Simulation summary

## Si4 Ti3 Zr1 (Pm, #6)
LAK results
formation energy: -0.74 eV per atom

## Ge1 Ni1 (P6_3/mmc, #194)
PET-OMat-S (machine-learned potential) results
formation energy: -0.27 eV per atom

## kappa-Al2O3, +2.4% biaxial strain in the (010) plane
rigid-ion Morse (force field) results
volume: 8.9 Å³ per atom
expt.: unstrained Al2O3 (Pna21): volume = 8.97 Å³/atom (diffraction)

## Si3 Sn5 (P-43m, #215)
PBE results
volume: 30.0 Å³ per atom